Simulation summary

LaMgO₄Sc (I4mm, #107) by AM05 → electron effective mass 0.63 m_e
GeNiPd (P3m1, #156), +1.6% isotropic strain within the (0001) plane by GGA-PBE → density of states within about 0.2 eV of the Fermi level 0.569 states/eV per atom, energy relative to the unstrained cell 3.172 meV/atom, mean in-plane stress, positive in tension 2.009 GPa
BiCl₆LiRb₂ (P4/mmm, #123) by PET-OMat-S (machine-learned potential) → shear modulus (Hill average) 7.76 GPa, Young's modulus (Hill average) 20.23 GPa, elastic constant C11 55.04 GPa, elastic constant C12 8.83 GPa, elastic constant C13 8.10 GPa, elastic constant C33 16.98 GPa
RhY₂Zn (P4/mmm, #123), +1.5% isotropic strain within the (001) plane by MACE-MPA-0 (machine-learned potential) → energy relative to the unstrained cell 4.077 meV/atom, mean in-plane stress, positive in tension 2.047 GPa
LaVZn₂ (P4/mmm, #123), same cell size and shape as LaMnZn₂ by GGA-PBEsol → mean distance to the nearest neighbour 2.768 Å, mean distance from the V site to its 8 nearest neighbours 2.627 Å
TiVW2N2 (C2) by r²SCAN → volume 11.5 Å³/atom
BiSbSe₃ (Cc, #9), biaxially strained by +2% in the (100) plane, cell otherwise fixed by GGA-PBE → mean distance to the nearest neighbour 2.712 Å, shortest distance from Sb to its first shell of neighbours 2.672 Å, longest distance from Sb to its first shell of neighbours 2.739 Å
GeSi₃ (R3m, #160) by GFN1-xTB (tight binding) → bulk modulus 81 GPa
Si₉Sn₅ (Imm2, #44) by GGA-PBEsol → formation energy 0.13 eV/atom
rhombohedral barium titanate (R3m, #160), -1.6% isotropic strain within the (10-10) plane by WC (remark: doubtful) → hole mass (harmonic mean over directions) 1.138 m_e
Ge₂Si (C2/m, #12), under 2 GPa pressure by PET-OMat-S (machine-learned potential) (remark: without LO-TO splitting) → highest zone-center phonon 466 cm-1
HfN₂V (P-6m2, #187) by PET-OMat-S (machine-learned potential) → volume 10.1 Å³/atom
AlO₆RuSb₂ (C2/m, #12), under 12 GPa pressure by GGA-PBEsol → lattice constant a 5.602 Å, lattice constant b 5.217 Å, lattice constant c 7.440 Å, density 7.157 g/cm³, mean distance to the nearest neighbour 1.911 Å, shortest distance from Al to its first shell of neighbours 1.798 Å
lanthanum oxide (P6/mmm, #191), P321 before optimization by AM05 (remark: doubtful: it includes the strain energy of another functional's geometry) → energy relative to the P-3m1 structure 220.3 meV/atom
AlPd₃ (Pm-3m, #221) by EAM (force field) → volume 15.2 Å³/atom
A15 Nb₃Pt, under 4 GPa pressure by GGA-PBEsol (remark: without LO-TO splitting) → highest zone-center phonon 282 cm-1
Ba2ZrTiO6 (Pmm2), -3% biaxial strain in the (001) plane by GGA-PBEsol → electron effective mass 0.69 m_e
GeMg₄O₈Sn (P2/m, #10) by r²SCAN → formation energy -2.52 eV/atom
Ge₂Pb₂SSe₂Te (P4/mmm, #123) by GGA-PBEsol → density 7.045 g/cm³, mean distance to the nearest neighbour 2.871 Å, lattice constant a 4.199 Å, lattice constant c 11.72 Å, mean distance from the Ge site to its 6 nearest neighbours 2.959 Å
PbHfO3 (P4mm) by HSEsol → calculated band gap 3.16 eV [experiment: PbHfO3 (perovskite, Pbam): band gap = 3.4 eV (optical measurement)]
CrO₅P (P4/n, #85), same cell size and shape as MoPO₅ by vdW-DF-cx → electron effective mass 1.90 m_e
boron arsenide, free-standing 2D crystal by GGA-PBEsol → lowest optical phonon at the zone centre (negative if imaginary) 192.9 cm⁻¹
Br₂H₄MnO₂ (C2/m, #12), ε_[010] = +2%, uniaxial by GGA-PBEsol (remark: not the ground state) → largest spin moment on one atom 4.436 μB, energy relative to the unstrained cell 0.291 meV/atom, uniaxial stress, positive in tension 0.420 GPa
Cs2ClBr (Fm-3m) by RPBE (remark: doubtful) → hole mass (harmonic mean over directions) 1.289 m_e
Hf₂MoSi₄Ti (Pmmm, #47), under 9 GPa pressure by GGA-PBE → volume 15.1 Å³/atom
Ga4AlN5 (C2/m) by MACE-MPA-0 (machine-learned potential) → formation energy -0.26 eV/atom
IrPdCo2Ge4 (Pm) by PET-OMat-S (machine-learned potential) → bulk modulus 144 GPa
MoW (Cmmm, #65) by PET-OMAD-S (machine-learned potential) → volume 15.5 Å³/atom
Zn3Au3Si2 (Pmmm), at 8 GPa by revTPSS (remark: doubtful: the k-mesh, or the interpolation on it, may be too coarse) → density of states within about 0.2 eV of the Fermi level 0.324 states/eV per atom
AgCu₂Sn (P-6m2, #187), -0.8% isotropic strain within the (0001) plane by r²SCAN → density of states within about 0.2 eV of the Fermi level 0.399 states/eV per atom, mean Fermi velocity 9.985 10⁵ m/s, energy relative to the unstrained cell 1.148 meV/atom, mean in-plane stress, positive in tension -1.187 GPa
GeBi2Te4, sheet, +1.5% biaxial strain in its plane by r²SCAN (remark: doubtful) → ionization potential 5.54 eV
Al₂BiLaO₆ (I-42m, #121) by r²SCAN → electron effective mass 0.31 m_e